compound, symmetry, system, functional, remark, result, observed
Hg1 S1 Te5 Zn5, Cm, at the lattice parameters of Cd5HgSTe5, PBEsol, doubtful: the gap is so narrow that the bands may be crossed or inverted, calculated band gap 0.09 eV, -
ordered Hf0.5Ti0.5O2, R-3m, -, SevenNet-l3i5 (machine-learned potential), -, E_f -3.10 eV/atom, "HfTiO4 (orthorhombic alpha-PbO2 type, disordered, Pbcn): formation enthalpy = -2034 kJ/mol, or -3.513 eV/atom (powder, 298 K, oxide-melt solution calorimetry with tabulated oxide enthalpies)"
As1 Au1 O2, R-3m, -, PBE, -, calculated direct band gap 1.680 eV, -
hafnium titanium nickel silicide (HfTi2NiSi4), Pm, uniaxially strained by -1% along [001], PBEsol, -, mean density of states in a window of roughly ±0.2 eV centred on E_F 0.505 states/eV per atom; strain-induced change in total energy 0.122 meV atom⁻¹; σ_uniaxial (tensile > 0) -0.405 GPa, -
TaGa3, I4/mmm, -, PET-MAD-S 1.6 (machine-learned potential), -, lowest zone-center optical phonon frequency (negative if imaginary) 100.1 cm⁻¹, -
strontium manganese vanadium oxide (Sr2MnVO6), P4/mmm, at the lattice parameters of Ca2MnVO6, PBEsol, -, mean density of states in a window of roughly ±0.2 eV centred on E_F 0.199 states/eV per atom; spin polarization P close to the Fermi level -24.68 %; largest atomic spin magnetic moment 2.683 Bohr magnetons, -
FeNiCu3Al5, Cm, -, PBE, -, cell volume per atom 14.3 Å³/atom, -
lithium manganese cobalt phosphide (Li2MnCoP2), P-4m2, -, PBE+rVV10L, -, calculated band gap 0.00 eV, -
intermetallic Hf2Zn, I4/mmm, -, PBE, -, cell volume per atom 19.8 Å³/atom, -
PtGe, F-43m, -, PBEsol, -, cell volume per atom 21.4 Å³/atom, PtGe (Pnma): volume = 16.14 Å³/atom (diffraction)
intermetallic Pd3Al, Pm-3m, -, EAM (force field), -, cell volume per atom 15.2 Å³/atom, -
Co2Si, P63/mmc, at 8 GPa, AM05, -, mean density of states in a window of roughly ±0.2 eV centred on E_F 0.867 states/eV per atom, -